1. ordered In0.5Ga0.5Sb0.25As0.75 in Pm: DFT-PBEsol density 5.530 g/cm³, mean distance to the nearest neighbour 2.520 Å, lattice constant a 5.987 Å, lattice constant b 4.233 Å, lattice constant c 8.481 Å, β of the conventional cell 90.13 °
2. HfTa2 in Fd-3m: DFT-PBEsol density 15.44 g/cm³, mean distance to the nearest neighbour 2.896 Å, lattice constant a 7.747 Å, mean distance from the Ta site to its 6 nearest neighbours 2.739 Å
3. ZnSiO3 (zinc metasilicate) in C2/m: DFT-PBE density 4.792 g/cm³, mean distance to the nearest neighbour 1.775 Å, lattice constant a 12.29 Å, lattice constant b 2.851 Å, lattice constant c 5.816 Å, β of the conventional cell 105.8 ° [observed: ZnSiO3 (ilmenite, R-3): density = 5.253 g/cm³ (X-ray density, powder X-ray diffraction)]
4. LaGe3 in Pm-3m: DFT-PBEsol density 7.062 g/cm³, mean distance to the nearest neighbour 3.095 Å, lattice constant a 4.378 Å, mean distance from the Ge site to its 12 nearest neighbours 3.095 Å
5. Mg4CuSe5 in I4/mmm: DFT-PBEsol density 4.747 g/cm³, mean distance to the nearest neighbour 2.637 Å, lattice constant a 3.803 Å, lattice constant c 26.88 Å, mean distance from the Se site to its 6 nearest neighbours 2.689 Å
6. Sr2SnTiO6 in P4/mmm: DFT-PBEsol density 5.763 g/cm³, mean distance to the nearest neighbour 2.120 Å, lattice constant a 3.987 Å, lattice constant c 7.935 Å, mean distance from the Sr site to its 12 nearest neighbours 2.815 Å
7. Pt3NiTi2Si2 in Pm: DFT-PBE density 11.08 g/cm³, mean distance to the nearest neighbour 2.451 Å, lattice constant a 4.882 Å, lattice constant b 4.417 Å, lattice constant c 5.531 Å, β of the conventional cell 90.06 °
8. ordered Sr0.5Ca0.5AlO3 in P4/mmm: DFT-PBE density 4.211 g/cm³, mean distance to the nearest neighbour 2.054 Å, lattice constant a 5.373 Å, lattice constant c 3.792 Å, mean distance from the Al site to its 6 nearest neighbours 1.899 Å
9. Ni3SeO6 in R3: DFT-PBEsol density 6.079 g/cm³, mean distance to the nearest neighbour 1.924 Å, lattice constant a 4.951 Å, lattice constant c 13.55 Å, mean distance from the Se site to its 6 nearest neighbours 1.927 Å
10. cubic double perovskite strontium magnesium molybdate: DFT-PBEsol density 5.323 g/cm³, mean distance to the nearest neighbour 2.094 Å, lattice constant a 7.876 Å, mean distance from the Mg site to its 6 nearest neighbours 2.032 Å
11. ThAsTe in P4/nmm: DFT (r2SCAN) density 8.677 g/cm³, mean distance to the nearest neighbour 3.116 Å, lattice constant a 4.338 Å, lattice constant c 8.841 Å, mean distance from the As site to its 8 nearest neighbours 3.051 Å
12. ScZrH4 in R-3m: DFT-PBEsol density 4.373 g/cm³, mean distance to the nearest neighbour 2.050 Å, lattice constant a 3.350 Å, lattice constant c 16.43 Å, mean distance from the Zr site to its 8 nearest neighbours 2.053 Å
13. ordered Hf0.5Zr0.5Sn0.5Si0.5S4 in Pmmm: DFT-PBEsol density 4.381 g/cm³, mean distance to the nearest neighbour 2.426 Å, lattice constant a 3.579 Å, lattice constant b 8.404 Å, lattice constant c 8.481 Å, mean distance from the S site to its first shell of neighbours 2.520 Å
14. In4Se3S in P3m1, P3m1 order with 0% unlike pairs: PBE+D3(BJ) density 5.356 g/cm³, mean distance to the nearest neighbour 2.624 Å, lattice constant a 3.987 Å, lattice constant c 32.80 Å
15. GeHf5N8 in Pm: DFT-PBE density 8.247 g/cm³, mean distance to the nearest neighbour 2.006 Å, lattice constant a 8.077 Å, lattice constant b 3.502 Å, lattice constant c 8.569 Å, β of the conventional cell 116.5 °
16. Mg2ZrGeO6 in R3: DFT (LDA) density 4.996 g/cm³, mean distance to the nearest neighbour 1.941 Å, lattice constant a 5.117 Å, lattice constant c 13.57 Å, mean distance from the Zr site to its 6 nearest neighbours 2.102 Å
17. N-phase sodium niobate: DFT (r2SCAN) density 4.560 g/cm³, mean distance to the nearest neighbour 1.986 Å, lattice constant a 5.482 Å, lattice constant c 13.76 Å, shortest distance from Nb to another atom 1.887 Å [observed: a = 5.481, c = 13.685 Å (12 K, neutron powder diffraction); NaNbO3 (orthorhombic, Pbcm): density = 4.55 g/cm³]
18. SnTiSe4 in P-3m1: r2SCAN+D3(BJ) density 5.514 g/cm³, mean distance to the nearest neighbour 2.632 Å, lattice constant a 3.700 Å, lattice constant c 12.25 Å, mean distance from the Ti site to its 6 nearest neighbours 2.585 Å
19. ordered PbS0.4Se0.4Te0.2 in Amm2: DFT-PBEsol density 8.072 g/cm³, mean distance to the nearest neighbour 2.951 Å, lattice constant a 6.116 Å, lattice constant b 6.115 Å, lattice constant c 30.49 Å
20. BiCu in P6_3/mmc: DFT-PBE density 10.30 g/cm³, mean distance to the nearest neighbour 2.729 Å, lattice constant a 4.422 Å, lattice constant c 5.189 Å, mean distance from the Bi site to its 6 nearest neighbours 2.864 Å
21. InTe (indium monotelluride) in C2/m: PBE+D3(BJ) density 6.656 g/cm³, mean distance to the nearest neighbour 2.868 Å, lattice constant a 12.33 Å, lattice constant b 4.441 Å, lattice constant c 4.705 Å, β of the conventional cell 110.1 ° [observed: InTe (tetragonal, I4/mcm): density = 6.29 g/cm³]
22. In2GaAs3 in P3m1: DFT-PBE density 5.237 g/cm³, mean distance to the nearest neighbour 2.584 Å, lattice constant a 4.276 Å, lattice constant c 20.99 Å, mean distance from the As site to its 4 nearest neighbours 2.621 Å
23. Na2TaNbS6 in R3: DFT (r2SCAN) density 3.950 g/cm³, mean distance to the nearest neighbour 2.389 Å, lattice constant a 6.649 Å, lattice constant c 16.87 Å, mean distance from the S site to its 2 nearest neighbours 2.481 Å
24. Zr2CrCN2 in P-3m1: DFT-PBE density 6.718 g/cm³, mean distance to the nearest neighbour 2.222 Å, lattice constant a 3.219 Å, lattice constant c 7.559 Å, mean distance from the Cr site to its 6 nearest neighbours 2.152 Å
25. MgZr11Si8 in P4/m: DFT-PBE density 5.584 g/cm³, mean distance to the nearest neighbour 2.639 Å, lattice constant a 7.071 Å, lattice constant c 7.449 Å, mean distance from the Zr site to its first shell of neighbours 2.850 Å
26. HfSi (hafnium monosilicide) in Cmcm: DFT-PBE density 9.688 g/cm³, mean distance to the nearest neighbour 2.720 Å, lattice constant a 3.894 Å, lattice constant b 4.800 Å, lattice constant c 7.577 Å, shortest distance from Hf to another atom 2.720 Å [observed: HfSi (FeB type, Pnma): density = 10.27 g/cm³]
27. cubic perovskite BaNbO3 in Pm-3m, -0.75% [110] uniaxial strain: DFT-PBE density 6.623 g/cm³, mean distance to the nearest neighbour 2.225 Å, shortest distance from O to its first shell of neighbours 2.056 Å, longest distance from O to its first shell of neighbours 2.063 Å, mean transverse strain 0.218 %
28. ordered TlBr0.5Cl0.5 in P4/mmm: DFT-PBEsol density 7.656 g/cm³, mean distance to the nearest neighbour 3.330 Å, lattice constant a 5.432 Å, lattice constant c 3.852 Å, mean distance from the Tl site to its 8 nearest neighbours 3.330 Å
29. LaSnPt2 in P4/mmm: DFT-PBE density 12.29 g/cm³, mean distance to the nearest neighbour 3.055 Å, lattice constant a 4.868 Å, lattice constant c 3.693 Å, mean distance from the Pt site to its 12 nearest neighbours 3.184 Å
30. Na2Cu2MoO6 in C2: DFT-PBEsol density 4.519 g/cm³, mean distance to the nearest neighbour 1.989 Å, lattice constant a 5.840 Å, lattice constant b 8.457 Å, lattice constant c 6.019 Å, β of the conventional cell 115.5 °
31. Cd3BeSe2Te2 in P3m1: DFT-PBE density 5.375 g/cm³, mean distance to the nearest neighbour 2.601 Å, lattice constant a 4.334 Å, lattice constant c 14.42 Å, mean distance from the Be site to its 4 nearest neighbours 2.564 Å
32. CoAl2B6 in R-3m: DFT-PBE density 3.955 g/cm³, mean distance to the nearest neighbour 1.929 Å, lattice constant a 5.178 Å, lattice constant c 9.643 Å, mean distance from the Co site to its 12 nearest neighbours 2.357 Å